Calculated properties

Formula & Symmetry & System & Method & Remark & Result & observed \\
\hline
Al2 As2 Ga1 N1 & Imm2 & neutral missing Ga atom, simulation box of 30 atoms & PBE & - & avg. 1NN radial relaxation around the defect (+ outward, − inward) 0.443 Å; maximum displacement of a host atom from its unrelaxed position 0.950 Å & - \\
Al9 Ir2 & P2$_{1}$/c & (001) surface, slab thickness = 4.4 Å & PET-OMat-S (machine-learned potential) & - & specific surface energy 1.5 J m⁻² & - \\
rutile VO2 & P42/mnm & (100) surface, 6.9 Å film & LDA & doubtful & D(E) averaged from about 0.2 eV below to about 0.2 eV above E$_{F}$ 0.867 states/eV per atom & - \\
Cu$_{2}$O (copper(I) oxide) & Pn$\bar{3}$m & - & AM05 & - & calculated largest energy gap near the Fermi level 0.486 eV; calculated E$_{LUMO}$ − E$_{HOMO}$ 0.486 eV & band gap = 2.2 eV (direct) \\
Ir3 Ni2 Ru1 Si3 & P3m1 & Ag-for-Ir substitution (next to 3 Ni, 1 Ru and 6 Si), on 1 of 12 sublattice sites & r2SCAN & - & energy of substitution 1.9 eV & - \\
As2 Cu1 Y1 & P4/nmm & (100) surface, slab thickness = 7.7 Å & PBE & doubtful: it includes the strain energy of another functional's geometry & specific surface energy 1.2 J m⁻² & - \\
wurtzite ZnTe & P63mc & (11-20) surface, 8.5 Å film & PBE & - & conduction band minimum below the vacuum level 3.2 eV & ZnTe (F-43m): electron affinity = 3.53 eV \\
HfTiO4 & I41/a & - & SevenNet-0 (machine-learned potential) & doubtful: the cell and its end members may not have kept one structure & ΔE$_{mix}$ vs. P42/nmc HfO$_{2}$ and P42/nmc TiO$_{2}$ -60.17 meV atom⁻¹ & - \\
TaSe2 & P63/mmc & sheet, 1 layer & PBE+D3(BJ) & - & vacuum work function 5.4 eV & TaSe2 (P63/mmc): work function = 5.5 eV (film, 4 layers, in-situ ultraviolet photoemission) \\
Mo1 Si6 W2 & Fmmm & (001) surface, slab thickness = 13.7 Å & PBEsol & - & vacuum work function 4.4 eV & - \\
Na2MoO4 & Fd-3m & Ta substituting for Mo, 1 in 8 & PBEsol & - & energy of substitution 0.6 eV & - \\
Cs2 F5 Ga1 H1 Li1 & Cm & - & PBEsol & - & transverse acoustic velocity v$_{T}$ in polycrystalline form 1.532 km s⁻¹; Debye temperature from elastic constants 199.4 K & - \\
Cr1 O8 Ti1 V2 & C2/m & - & r2SCAN & doubtful & D(E) averaged from about 0.4 eV below to about 0.4 eV above E$_{F}$ 0.282 states/eV per atom; DOS spin polarization near E$_{F}$ 80.84 % & - \\
Ge1 Pd2 Si1 & Pmn2$_{1}$ & (100) surface, slab thickness = 7.0 Å & PBE & - & D(E) averaged from about 0.2 eV below to about 0.2 eV above E$_{F}$ 0.359 states/eV per atom & - \\
antifluorite dipotassium oxide & - & neutral missing O atom, 48-atom cell, K-rich growth conditions & r2SCAN & - & E$_{f}$ 1.4 eV & - \\
O5 P1 Ta1 & P4/nmm & - & MACE-MPA-0 (machine-learned potential) & - & elastic stiffness constant C$_{44}$ 51.59 GPa; polycrystalline Poisson's ratio ν (Hill average) 0.262; aggregate compressional wave velocity V$_{P}$ 6.135 km s⁻¹; transverse acoustic velocity v$_{T}$ in polycrystalline form 3.485 km s⁻¹; Debye temperature from elastic constants 500.5 K & - \\
C1 Hf2 N1 & P$\bar{3}$m1 & - & PBEsol & doubtful: it includes the strain energy of another functional's geometry & enthalpy of formation -1.3 eV/atom & - \\
Mo2 Se7 Te1 W2 & P3m1 & neutral missing W atom (site 2 of 2), 36-atom supercell, referenced to the pure elements & rev-vdW-DF2 & doubtful: it includes the strain energy of another functional's geometry & E$_{f}$ 4.5 eV & - \\
Hf3 N6 Ti2 Zr1 & C2/m & - & PBEsol & - & cell volume per atom 11 Å³ per atom & - \\
TiV2MoSi8 & Pmm2 & - & PET-MAD-S 1.6 (machine-learned potential) & - & cell volume per atom 13 Å³ per atom & - \\
Ba1 O6 Sb1 Sr1 V1 & Pm & - & LDA+U & - & D(E) averaged from about 0.4 eV below to about 0.4 eV above E$_{F}$ 0.102 states/eV per atom; DOS spin polarization near E$_{F}$ 57.28 %; largest on-site spin moment 0.754 Bohr magnetons & - \\
w-indium(III) nitride & - & Ge-for-N substitution, on 1 of 18 sublattice sites & SevenNet-l3i5 (machine-learned potential) & - & energy of substitution 2.3 eV & - \\
Al1 As1 Ga1 P1 & P3m1 & (11$\bar{2}$0) surface, slab thickness = 9.8 Å & r2SCAN & - & ionisation energy 5.5 eV & - \\
NbS (niobium monosulfide) & P$\bar{6}$m2 & (11$\bar{2}$0) surface, slab thickness = 6.5 Å & optB88-vdW & - & D(E) averaged from about 0.2 eV below to about 0.2 eV above E$_{F}$ 0.765 states/eV per atom & - \\